DFT results

With r²SCAN+SOC, we obtain for PbZn$_4$S$_3$Se$_2$ in Imm2, No. 44 (remark: doubtful: it includes the strain energy of another functional's geometry) an energy of formation of -0.8 eV/atom.
Calculations on zinc telluride (ZnTe) in P6$_4$22, No. 181 ((11$\bar{2}$0) in-plane biaxial strain of -3.6%) with GW (G₀W₀@r²SCAN) yield a calculated smallest direct gap of 1.312 eV. In experiments on unstrained ZnTe (zinc blende, F-43m), the band gap is 2.25 eV.
With GW (G₀W₀@r²SCAN), we obtain for Hf$_3$TiO$_8$ in Cmmm, No. 65 (using the Hf$_3$ZrO$_8$ cell parameters) a calculated smallest direct gap of 3.038 eV.
Calculations on Li$_{12}$As$_2$BiP in Imm2, No. 44 (-1.2% strain applied along the [010] axis) with DFT-r2SCAN yield an energy relative to the unstrained cell of 0.947 meV/atom and a uniaxial stress, positive in tension of -1.179 GPa.
Calculations on Co$_2$Pd$_6$Ni in Fmmm, No. 69 with PET-OMat-S (machine-learned potential) yield a volume of 14 Å³/atom.
Calculations on Sr$_3$Ga$_3$Ge$_2$TaO$_{14}$ in P321, No. 150 with TM yield a calculated smallest direct gap of 3.755 eV.
With DFT-HSE06, we obtain for Ga$_5$AlP$_2$Sb$_4$ in C2, No. 5 a calculated band gap of 1.3 eV.
Calculations on hexagonal cadmium(II) telluride with DFT-HSE06 yield a calculated band gap of 1.6 eV. In experiments on CdTe (P63mc), the band gap is 1.47 eV (film, UV-Vis absorption).
Calculations on Hg2PbBi5 in Cm (+1.6% biaxial strain in the (010) plane) with DFT-r2SCAN yield a density of states within about 0.2 eV of the Fermi level of 0.458 states/eV per atom.
With AM05, we obtain for CaRuC in P4/nmm (at 4.5 GPa) a volume of 17 Å³/atom.
With DFT-r2SCAN, we obtain for AgInSn in C2/m, No. 12 (+1% strain applied along the [001] axis) a lattice constant a of 7.858 Å, a lattice constant b of 4.529 Å, a lattice constant c of 8.792 Å, a density of 7.611 g/cm³, a mean distance to the nearest neighbour of 2.835 Å and a shortest distance from Ag to its first shell of neighbours of 2.802 Å.
Calculations on La$_2$MnFe$_3$As$_4$ in P$\bar{4}$m2, No. 115 with DFT-r2SCAN (remark: not the ground state) yield a net moment of 1.0 μB/atom.
With optB86b-vdW, we obtain for Mg$_3$HfTi$_2$Pd$_6$ in Cmmm, No. 65 a density of states within about 0.4 eV of the Fermi level of 0.861 states/eV per atom.
With DFT-PBEsol, we obtain for Ta$_2$Nb$_9$ in C2/m, No. 12 (uniaxial [001] strain of +4.5%, laterally clamped) a density of states within about 0.4 eV of the Fermi level of 1.448 states/eV per atom, an energy relative to the unstrained cell of 22.91 meV/atom and a uniaxial stress, positive in tension of 9.414 GPa.
With r²SCAN+D3(BJ), we obtain for krypton (Kr) in R$\bar{3}$m, No. 166 a calculated band gap of 8.1 eV. In the lab, Kr (solid) shows a band gap of 11.6 eV (ionization to conduction band bottom).
Calculations on CaSc$_2$FeSe$_6$ in R$\bar{3}$, No. 148 with AM05+U+SOC yield a net moment of 0.5 μB/atom.